{"formula": "Hf3GeN", "sg": "Cmcm", "case": "+0.8% isotropic strain within the (100) plane", "xc": "r²SCAN", "lattice constant a [Å]": 3.395, "lattice constant b [Å]": 11.12, "unit cell dimension c [Å]": 8.558, "mass per unit volume [g/cm³]": 12.79, "mean nearest-neighbour (NN) spacing [Å]": 2.344, "smallest first-neighbour distance of nitrogen [Å]": 2.225}
{"formula": "SF6", "sg": "Im-3m", "case": "at 6 GPa", "xc": "HSE06+D3", "cell volume per atom [A^3/atom]": 11, "expt.": "SF6 (C2/m) at ambient pressure: volume 12.64 Å³/atom (diffraction)"}
{"formula": "NdSCl", "sg": "P4/nmm", "xc": "revM06", "theoretical band gap Eg [eV]": 3.3}
{"formula": "YNiCu", "sg": "Pmma", "case": "-1% isotropic strain within the (100) plane", "xc": "SevenNet-0 (machine-learned potential)", "remark": "doubtful: it relaxed to a cell whose proportions differ from the given one's by over 8%", "cell volume per atom [A^3/atom]": 17}
{"formula": "B2 GeTe", "xc": "PBEsol", "DOS near EF (about ±0.2 eV) [states/eV per atom]": 0.632, "⟨vF⟩ [10⁵ m/s]": 10.18}
{"formula": "Pb3MgTeSSe2", "sg": "C2/m", "xc": "r²SCAN", "hole effective mass (harmonic mean over directions) [m_e]": 0.358}
{"formula": "CrPt3", "sg": "I4/mmm", "case": "opposite spins on successive (001) layers", "xc": "MVS", "theoretical band gap Eg [eV]": 0.0}
{"formula": "CoCr2TiSe6", "sg": "R3", "xc": "PET-OMat-S (machine-learned potential)", "G_VRH [GPa]": 37.20, "Young's modulus (Voigt–Reuss–Hill average) [GPa]": 95.02, "elastic stiffness coefficient c11 [GPa]": 112.3, "elastic stiffness coefficient c12 [GPa]": 51.89, "elastic stiffness coefficient c13 [GPa]": 51.30, "elastic stiffness coefficient c33 [GPa]": 106.5}